Simulation summary

fcc Ir in Fm-3m | PBEsol | bulk modulus: 388 GPa [experimental value: bulk modulus 371 GPa (fcc, 298 K, annealed)]
lithium nickel silicide LiNi<sub>2</sub>Si in P6<sub>3</sub>/mmc | SevenNet-l3i5 (machine-learned potential) | bulk modulus: 129 GPa
Au2GaSn2Sb in P-4m2 | MACE-MPA-0 (machine-learned potential) | bulk modulus: 67 GPa
tantalum tungsten aluminum nitride TaWAl<sub>2</sub>N<sub>4</sub> in P3m1 | PET-MAD-S 1.6 (machine-learned potential) | bulk modulus: 240 GPa
intermetallic NiCu<sub>2</sub> in Fm-3m | PBEsol (remark: doubtful) | bulk modulus: 136 GPa
aluminium phosphide in R-3m | PBEsol | bulk modulus: 77 GPa [experimental value: AlP (F-43m): bulk modulus 95 GPa]
gallium(III) nitride | r²SCAN | bulk modulus: 197 GPa [experimental value: bulk modulus 210 GPa (wurtzite, Brillouin scattering)]
face-centered cubic tungsten | GFN1-xTB (tight binding) (remark: doubtful: the cell is unstable against strain in DFT) | bulk modulus: 286 GPa [experimental value: W (Im-3m): bulk modulus 310 GPa (soft)]
iridium palladium silicide IrPd<sub>3</sub>Si<sub>4</sub> in Pm | SevenNet-l3i5 (machine-learned potential) | bulk modulus: 157 GPa
HgZnSeTe in P3m1 | PET-OMAD-S+D3(BJ) (machine-learned potential) | bulk modulus: 51 GPa
Ba<sub>2</sub>Ag<sub>2</sub>PAs in P-6m2 | SevenNet-0 (machine-learned potential) | bulk modulus: 46 GPa
FeC2N2Te2 in C2/m | LDA | bulk modulus: 35 GPa
palladium | PET-MAD-S 1.6 (machine-learned potential) | bulk modulus: 174 GPa [experimental value: bulk modulus 187 GPa (fcc, 298 K, annealed)]
CsBaClI<sub>2</sub> in P4/mmm | MACE-MPA-0 (machine-learned potential) | bulk modulus: 12 GPa
intermetallic Ti<sub>2</sub>W<sub>3</sub> in C2/m | MACE-MPA-0 (machine-learned potential) | bulk modulus: 210 GPa
lanthanum yttrium platinum silicide LaYPt<sub>4</sub>Si<sub>4</sub> in P4mm | PET-MAD-S 1.6 (machine-learned potential) | bulk modulus: 137 GPa
cadmium zinc tin oxide CdZnSn<sub>2</sub>O<sub>6</sub> in R3 | MACE-MPA-0 (machine-learned potential) | bulk modulus: 129 GPa
monoclinic HfO2 in P21/c | PET-OMAD-S (machine-learned potential) | bulk modulus: 195 GPa [experimental value: bulk modulus 195 GPa (X-ray diffraction under pressure)]
2H delafossite copper indium oxide | r²SCAN | bulk modulus: 141 GPa
Ga<sub>6</sub>P<sub>5</sub>As in C222 | PET-OMAD-S (machine-learned potential) | bulk modulus: 75 GPa
intermetallic RuGa in Pm-3m, on the lattice of RuSi | PET-OMAD-S (machine-learned potential) | bulk modulus: 308 GPa
silver hydride in P6<sub>3</sub>mc | MACE-MPA-0+D3(BJ) (machine-learned potential) | bulk modulus: 99 GPa
InGaSe2 in R3m | LDA | bulk modulus: 34 GPa
CrMn2ScN in P4/mmm | PET-OMat-S (machine-learned potential) | bulk modulus: 149 GPa
zirconium ruthenium carbide ZrRuC in P-62m | BLYP | bulk modulus: 219 GPa
mercury zinc sulfide HgZnS<sub>2</sub> in P3m1 | PBE+D3(BJ) | bulk modulus: 64 GPa
intermetallic Co<sub>3</sub>PdNi<sub>3</sub> in R3 | PET-OMat-S (machine-learned potential) | bulk modulus: 173 GPa
tin germanide Sn<sub>3</sub>Ge<sub>7</sub> in R3m | GFN1-xTB (tight binding) | bulk modulus: 61 GPa
Hf<sub>2</sub>N<sub>2</sub>Te in P-3m1 | PBEsol | bulk modulus: 153 GPa
Sc2In2YAlN6 in Cm | PET-OMat-S (machine-learned potential) | bulk modulus: 126 GPa
cadmium mercury telluride Cd<sub>5</sub>HgTe<sub>6</sub> in P3m1 | PET-OMat-S (machine-learned potential) | bulk modulus: 34 GPa
indium gallium antimonide In<sub>2</sub>GaSb<sub>3</sub> in P3m1 | PET-MAD-S 1.6 (machine-learned potential) | bulk modulus: 44 GPa